Computed values

crystal & space group & system & theory & remark & result & measured \\
\hline
orthorhombic OsB2 & Pmmn & - & optB86b-vdW & - & ΔHf -0.2 eV atom⁻¹ & - \\
Yb2Ni12P7 & P-6, hexagonal & - & r2SCAN, corrected for spin-orbit coupling & - & ΔHf -0.8 eV atom⁻¹ & - \\
YAH (YAlO3) & - & - & B3LYP & - & calculated minimum direct energy gap 6.07 eV & - \\
hexagonal perovskite Ba5Ta4O15 & - & - & r2SCAN & - & cohesive energy (Ec) 6.84 eV atom⁻¹ & - \\
triclinic CuWO4 & P-1 & - & r2SCAN+D4 & - & Cu spin moment 0.68 μB & ordered moment = 0.67 μB (triclinic cuproscheelite, for Cu) \\
TlTaS3 & Pnma, orthorhombic & - & optB88-vdW & - & ΔHf -0.9 eV atom⁻¹ & - \\
Ag2WO4 & Pnn2, orthorhombic & - & SCAN & - & ΔHf -1.4 eV atom⁻¹ & Ag2WO4 (phase not stated): formation enthalpy = -221.2 kcal/mol (298 K) \\
zircon-type GdVO4 & - & - & RPBE & - & Gd spin moment 6.84 μB & - \\
Be3Al2Si6O18 & P6/mcc & - & r2SCAN & - & static dielectric constant ε0 5 & static permittivity = 6.31 (beryl, at about 100 Hz, electrostatic force method) \\
NaAsSe2 & Pbca, orthorhombic & - & PBEsol & - & unit-cell parameter a 5.744 Å; b lattice parameter 24.226 Å; lattice constant c 11.762 Å & a = 5.83, b = 24.27, c = 11.82 Å (diffraction, on the paper's own axes) \\
green phase BaEr2CuO5 & - & - & r2SCAN+D3 & in its own antiferromagnetic order; 4f moments left out & total magnetic moment per atom 0.0 Bohr magnetons per atom & - \\
kyawthuite (BiSbO4) & - & - & LAK & - & unit-cell parameter a 12.176 Å; b lattice parameter 4.961 Å; lattice constant c 5.582 Å; angle between the a and c axes 104.56 ° & b = 4.878 Å (single crystal, single-crystal XRD, on the paper's own axes) \\
rocksalt EuSe & - & using the r2SCAN-rVV10 relaxed structure & TASK & - & calculated band gap 0.0 eV & optical gap = 1.78 eV (absorption edge) \\
AlB2-type CrB2 & - & - & LAK & - & ΔHf -0.3 eV atom⁻¹ & formation enthalpy = -119.4 kJ/mol (298 K, solute-solvent drop calorimetry) \\
SnF4 & I4/mmm, tetragonal & - & r2SCAN+D3 & - & ΔHf -2.6 eV atom⁻¹ & formation enthalpy = -1188 kJ/mol (298.15 K) \\
EuO & Fm-3m & - & optB86b-vdW & - & total magnetic moment per atom 3.5 Bohr magnetons per atom & saturation moment per atom = 3.5 μB (cubic) \\